Computed values

Ga$_{4}$Ca$_{2}$Na in Immm by r2SCAN → cell length a 3.939 Å, b 4.385 Å, unit cell dimension c 19.22 Å, density 3.821 g/cm^3, average nearest-neighbor distance ⟨d$_{NN}$⟩ 2.787 Å, minimum first-shell distance around Ca 3.097 Å
NiCo$_{2}$HfSi$_{5}$ in P3m1 by r2SCAN → cell length a 3.845 Å, unit cell dimension c 9.695 Å, density 6.628 g/cm^3, average nearest-neighbor distance ⟨d$_{NN}$⟩ 2.310 Å
AuNi$_{3}$O in Pm-3m by r2SCAN → cell length a 3.837 Å, density 11.44 g/cm^3, average nearest-neighbor distance ⟨d$_{NN}$⟩ 2.077 Å
MnMg$_{7}$O$_{8}$ in P4/mmm, -1% uniaxial strain along [110] by r2SCAN → cell length a 4.214 Å, unit cell dimension c 8.496 Å, density 3.887 g/cm^3, average nearest-neighbor distance ⟨d$_{NN}$⟩ 2.096 Å, minimum first-shell distance around O 2.050 Å, d$_{max}$ from O to its first coordination shell 2.198 Å
ZnHgPbTe$_{3}$ in I4mm, at 4 GPa by r2SCAN → cell length a 4.272 Å, unit cell dimension c 17.80 Å, density 8.750 g/cm^3, average nearest-neighbor distance ⟨d$_{NN}$⟩ 2.881 Å, minimum first-shell distance around Te 2.734 Å, d$_{max}$ from Te to its first coordination shell 3.150 Å
BiYNa$_{2}$Te$_{4}$ in P2/m by PBEsol → cell length a 7.661 Å, b 4.401 Å, unit cell dimension c 7.879 Å, density 5.640 g/cm^3, average nearest-neighbor distance ⟨d$_{NN}$⟩ 3.115 Å, ∠(a, c) of the conventional cell 108.8 degrees
Sn$_{2}$Fe$_{3}$Ge in P6/mmm, spins parallel by PBEsol → cell length a 5.013 Å, unit cell dimension c 4.454 Å, density 8.181 g/cm^3, average nearest-neighbor distance ⟨d$_{NN}$⟩ 2.556 Å
Pd4Au5 in I4/mmm by PBEsol → cell length a 8.500 Å, unit cell dimension c 3.947 Å, density 16.43 g/cm^3, average nearest-neighbor distance ⟨d$_{NN}$⟩ 2.799 Å
MoNbSe$_{4}$ in R3m, at 2 GPa by r2SCAN+D3(BJ) → cell length a 3.360 Å, unit cell dimension c 74.56 Å, density 6.897 g/cm^3, average nearest-neighbor distance ⟨d$_{NN}$⟩ 2.551 Å, minimum first-shell distance around Se 2.532 Å, d$_{max}$ from Se to its first coordination shell 2.574 Å
WNbCr$_{2}$N$_{4}$ in P3m1, -0.8% biaxial strain in the (0001) plane by r2SCAN → cell length a 3.132 Å, unit cell dimension c 10.47 Å, density 8.152 g/cm^3, average nearest-neighbor distance ⟨d$_{NN}$⟩ 1.908 Å, minimum first-shell distance around W 2.005 Å, d$_{max}$ from W to its first coordination shell 2.134 Å
Hg$_{2}$SeTe in P-4m2, P-4m2 order with 33% unlike pairs by r2SCAN → cell length a 4.531 Å, unit cell dimension c 12.68 Å, density 7.753 g/cm^3, average nearest-neighbor distance ⟨d$_{NN}$⟩ 2.750 Å
CrPtF6 in P-1, no spin by PBEsol → cell length a 4.833 Å, b 5.429 Å, unit cell dimension c 5.204 Å, density 5.321 g/cm^3, average nearest-neighbor distance ⟨d$_{NN}$⟩ 1.840 Å
K2SnI6 in Fm-3m by r2SCAN → cell length a 11.63 Å, density 4.048 g/cm^3, average nearest-neighbor distance ⟨d$_{NN}$⟩ 3.147 Å, minimum pair distance r$_{min}$ around Sn sites 2.871 Å
C$_{2}$H$_{6}$Cd in P2$_{1}$/c, at 4 GPa by r2SCAN+D3(BJ) → cell length a 6.480 Å, b 7.212 Å, unit cell dimension c 6.886 Å, density 3.231 g/cm^3, average nearest-neighbor distance ⟨d$_{NN}$⟩ 1.202 Å, minimum first-shell distance around H 1.085 Å
Hf3S3Se2Te in P3m1 by r2SCAN+D3(BJ) → cell length a 3.712 Å, unit cell dimension c 18.46 Å, density 6.915 g/cm^3, average nearest-neighbor distance ⟨d$_{NN}$⟩ 2.615 Å
Sn$_{5}$C$_{4}$O in Immm, -1.5% biaxial strain in the (001) plane by r2SCAN → cell length a 3.371 Å, b 4.636 Å, unit cell dimension c 17.40 Å, density 8.034 g/cm^3, average nearest-neighbor distance ⟨d$_{NN}$⟩ 2.318 Å, minimum first-shell distance around C 2.316 Å
Ti$_{5}$HfC$_{4}$ in P3m1 by r2SCAN → cell length a 3.102 Å, unit cell dimension c 15.32 Å, density 6.060 g/cm^3, average nearest-neighbor distance ⟨d$_{NN}$⟩ 2.116 Å, minimum first-shell distance around Ti 2.068 Å, d$_{max}$ from Ti to its first coordination shell 2.219 Å
Fe6C3N2 in R-3m, at 4 GPa by r2SCAN → cell length a 3.162 Å, unit cell dimension c 33.95 Å, density 6.766 g/cm^3, average nearest-neighbor distance ⟨d$_{NN}$⟩ 1.823 Å, minimum first-shell distance around C 1.826 Å, d$_{max}$ from C to its first coordination shell 1.992 Å
Sc2Nb2Fe2SiGe3 in Cm, -1.5% biaxial strain in the (100) plane by r2SCAN → cell length a 10.00 Å, b 3.755 Å, unit cell dimension c 9.282 Å, density 6.777 g/cm^3, average nearest-neighbor distance ⟨d$_{NN}$⟩ 2.434 Å, minimum first-shell distance around Si 2.226 Å
Cu$_{2}$Ni$_{5}$Mn in I4/mmm by PBEsol → cell length a 3.525 Å, unit cell dimension c 13.89 Å, density 9.144 g/cm^3, average nearest-neighbor distance ⟨d$_{NN}$⟩ 2.465 Å, minimum first-shell distance around Ni 2.459 Å, d$_{max}$ from Ni to its first coordination shell 2.496 Å
CaSnO$_{3}$ (calcium stannate) in R-3, -3% biaxial strain in the (0001) plane by HSE06 → cell length a 5.336 Å, unit cell dimension c 15.77 Å, density 5.300 g/cm^3, average nearest-neighbor distance ⟨d$_{NN}$⟩ 2.073 Å, minimum first-shell distance around Ca 2.256 Å, d$_{max}$ from Ca to its first coordination shell 2.454 Å [lab value: unstrained CaSnO3 (R-3): a = 5.487, c = 15.287 Å (diffraction); unstrained CaSnO3 (perovskite type, Pnma): density 5.572 g/cm³ (X-ray cell volume)]
orthorhombic silver aluminate, +1% uniaxial strain along [010] by r2SCAN → cell length a 5.372 Å, b 7.038 Å, unit cell dimension c 5.397 Å, density 5.431 g/cm^3, average nearest-neighbor distance ⟨d$_{NN}$⟩ 1.908 Å, minimum first-shell distance around Al 1.755 Å [lab value: AgAlO2 (Pna21): a = 5.431, b = 6.98, c = 5.375 Å (diffraction, on the paper's own axes)]
CaAgAsS4 in I-4, I-4 order with 100% unlike pairs by HSE06 → cell length a 6.554 Å, unit cell dimension c 9.257 Å, density 2.933 g/cm^3, average nearest-neighbor distance ⟨d$_{NN}$⟩ 2.307 Å
PtNiNb$_{2}$ in P2/m, +1.5% biaxial strain in the (001) plane by r2SCAN → cell length a 5.000 Å, b 2.801 Å, unit cell dimension c 8.845 Å, density 11.79 g/cm^3, average nearest-neighbor distance ⟨d$_{NN}$⟩ 2.656 Å, minimum first-shell distance around Nb 2.607 Å
WSSe in Pm, +2.25% uniaxial strain along [001] by r2SCAN+D3(BJ) → cell length a 5.591 Å, b 3.230 Å, unit cell dimension c 13.09 Å, density 8.286 g/cm^3, average nearest-neighbor distance ⟨d$_{NN}$⟩ 2.447 Å, minimum first-shell distance around S 2.398 Å
U2BiN2 in I4/mmm, +0.8% biaxial strain in the (001) plane by PBEsol → cell length a 3.884 Å, unit cell dimension c 12.22 Å, density 12.85 g/cm^3, average nearest-neighbor distance ⟨d$_{NN}$⟩ 2.463 Å, minimum first-shell distance around N 2.237 Å, d$_{max}$ from N to its first coordination shell 2.237 Å [lab value: unstrained U2BiN2 ((Na,Bi)2O2Cl type, I4/mmm): a = 3.929, c = 12.548 Å]
ZnRhCa$_{2}$O$_{6}$ in C2/m, at 5 GPa by r2SCAN → cell length a 9.313 Å, b 5.377 Å, unit cell dimension c 5.484 Å, density 5.100 g/cm^3, average nearest-neighbor distance ⟨d$_{NN}$⟩ 1.998 Å, minimum first-shell distance around Rh 1.914 Å
K2NiF4-type calcium orthogermanate, -1.5% biaxial strain in the (001) plane by HSE06 → cell length a 3.678 Å, unit cell dimension c 11.85 Å, density 4.492 g/cm^3, average nearest-neighbor distance ⟨d$_{NN}$⟩ 1.984 Å, minimum first-shell distance around Ge 1.839 Å, d$_{max}$ from Ge to its first coordination shell 1.905 Å [lab value: unstrained Ca2GeO4 (K2NiF4 type, I4/mmm): a = 3.7, c = 11.88 Å (298 K, X-ray powder diffraction), density 4.42 g/cm³ (298 K, X-ray density, X-ray powder diffraction)]
CS$_{2}$ (carbon disulfide) in R-3c, at 1 GPa by HSE06+D3 → cell length a 11.83 Å, unit cell dimension c 15.07 Å, density 1.660 g/cm^3, average nearest-neighbor distance ⟨d$_{NN}$⟩ 1.540 Å, average distance from the S site to its first coordination shell 1.540 Å [lab value: CS2 (phase not stated) at ambient pressure: density 1.5539 g/cm³ (157.5 K)]
C$_{5}$H$_{5}$NO$_{3}$ in Pnma by r2SCAN+D3(BJ) → cell length a 7.186 Å, b 6.140 Å, unit cell dimension c 12.10 Å, density 1.582 g/cm^3, average nearest-neighbor distance ⟨d$_{NN}$⟩ 1.165 Å, minimum first-shell distance around C 1.082 Å [lab value: a = 7.254, b = 6.47, c = 12.273 Å (293 K, diffraction, on the paper's own axes)]
Ti$_{2}$ZrBa$_{3}$O$_{9}$ in Pmm2, +3% biaxial strain in the (010) plane by r2SCAN → cell length a 4.200 Å, b 11.88 Å, unit cell dimension c 4.284 Å, density 5.774 g/cm^3, average nearest-neighbor distance ⟨d$_{NN}$⟩ 2.131 Å, minimum first-shell distance around O 1.801 Å
Rh$_{3}$V in Pm-3m by r2SCAN → cell length a 3.779 Å, density 11.07 g/cm^3, average nearest-neighbor distance ⟨d$_{NN}$⟩ 2.672 Å, minimum first-shell distance around V 2.672 Å, d$_{max}$ from V to its first coordination shell 2.672 Å [lab value: a = 3.795 Å (diffraction)]